Computed values

Task: estimate the revPBE result for RbLuSbI [R3m] (external pressure of 4 GPa).
Answer: effective mass of electrons 0.61 m₀

Q: What does optB88-vdW give for Sc2GaAlO6 [Cm] (under uniaxial strain of +0.75% in the [100] direction)?
A: The effective mass of electrons is 0.61 m₀.

Task: estimate the r²SCAN result for Al3P2As [Pmm2] (+2.4% [001]/[100] shear strain).
Answer: effective mass of electrons 0.31 m₀

Task: estimate the LDA result for ordered Ge1.5Si1.5N4 [Pm] (-1.5% isotropic strain within the (100) plane) (remark: doubtful).
Answer: effective mass of electrons 0.49 m₀

Q: What does GFN1-xTB (tight binding) give for ordered Mo0.75W0.25Se2 [Imm2] (+2.4% isotropic strain within the (010) plane)?
A: The effective mass of electrons is 0.96 m₀.

Q: What does PBEsol give for ordered Zr0.75Hf0.25O2 [Pmm2] (+3% [001] uniaxial strain, lateral dimensions fixed)?
A: The effective mass of electrons is 0.85 m₀.

Q: What does GLLB-SC give for TaNbV2O10 [Pm] (+1% isotropic strain within the (100) plane) (remark: doubtful)?
A: The effective mass of electrons is 1.78 m₀.

Q: What does PBE give for NaLiI6O16 [P-4] (-1.6% isotropic strain within the (100) plane) (remark: doubtful: the cells may differ in a second way, such as a distortion that only some of them made, so their differences needn't come from the stated change)?
A: The effective mass of electrons is 1.32 m₀.

Q: What does PBE give for InPS3 [C2/m] (on the lattice of AgPS3)?
A: The effective mass of electrons is 1.29 m₀.

Task: estimate the r²SCAN result for CsCl-type KI.
Answer: effective mass of electrons 0.31 m₀
As measured, KI (phase not stated) has an electron mass of 0.536 m_e (polaron mass, at 5 K or lower, cyclotron resonance).

Q: What does LDA give for anhydrite (CaSO4) [Cmcm] (under uniaxial strain of -1.6% in the [100] direction)?
A: The effective mass of electrons is 0.53 m₀.

Q: What does LDA give for ordered PbI0.25Cl1.75 [Pm]?
A: The effective mass of electrons is 0.57 m₀.

Q: What does PBE give for AlPb2NbO6 [Amm2] (Amm2 configuration, 67% heteroatomic pairs) (remark: doubtful)?
A: The effective mass of electrons is 1.44 m₀.

Task: estimate the PBE result for Ge3C5 [P-43m].
Answer: effective mass of electrons 0.34 m₀

Q: What does GFN1-xTB (tight binding) give for hexagonal BN?
A: The effective mass of electrons is 0.71 m₀.

Task: estimate the PBE+D4 result for SrZnO2 [Pnma].
Answer: effective mass of electrons 0.31 m₀

Q: What does rev-vdW-DF2 give for W2Mo2Se7Te [Pm] (-1.5% isotropic strain within the (100) plane) (remark: doubtful)?
A: The effective mass of electrons is 0.53 m₀.

Task: estimate the PBEsol result for Ag5PS4Cl2 [Amm2].
Answer: effective mass of electrons 0.22 m₀

Q: What does PBE give for BaNb2P2O11 [R-3m]?
A: The effective mass of electrons is 0.76 m₀.

Q: What does rev-vdW-DF2 give for BaSrTi2O6 [I4mm]?
A: The effective mass of electrons is 0.60 m₀.

Task: estimate the PBE result for Ti5SiN8 [I-4] (under uniaxial strain of +1% in the [100] direction).
Answer: effective mass of electrons 1.30 m₀

Task: estimate the revTPSS result for InGa2Al2P5 [Imm2] (-2.4% isotropic strain within the (010) plane).
Answer: effective mass of electrons 0.36 m₀

Q: What does PBEsol give for Al3BN4 [P-43m] (+3.6% isotropic strain within the (001) plane)?
A: The effective mass of electrons is 0.51 m₀.

Task: estimate the r2SCAN+D3(BJ) result for Bi2O2Se [I4/mmm] (external pressure of 3 GPa).
Answer: effective mass of electrons 0.18 m₀
In the lab, Bi2O2Se (body-centred tetragonal, I4/mmm) at ambient pressure shows an electron mass of 0.14 m_e (single crystal, in the basal plane, 10 K, ARPES).

Q: What does optB86b-vdW give for AlB2N3 [Cm] (at 2 GPa)?
A: The effective mass of electrons is 0.90 m₀.

Q: What does PBE give for cubic LaAlO3 (+2% [110] uniaxial strain, lateral dimensions fixed)?
A: The effective mass of electrons is 0.60 m₀.

Q: What does PBEsol give for ordered GaP0.8As0.2 [R3m] (remark: doubtful)?
A: The effective mass of electrons is 0.31 m₀.

Q: What does r²SCAN give for TlBiSe2 [R-3m]?
A: The effective mass of electrons is 0.13 m₀.

Q: What does r²SCAN give for ordered Na0.75Li0.25Cl [P-43m]?
A: The effective mass of electrons is 0.50 m₀.

Q: What does PBE+U give for Pb2ZrTiO6 [Amm2] (-2.25% biaxial strain in the (001) plane, other dimensions held)?
A: The effective mass of electrons is 0.32 m₀.

Task: estimate the PBEsol result for alpha-MgH2 [P4_2/mnm].
Answer: effective mass of electrons 0.48 m₀

Q: What does RPBE give for HfZrTi2O8 [Pm] (under uniaxial strain of +1% in the [001] direction)?
A: The effective mass of electrons is 1.03 m₀.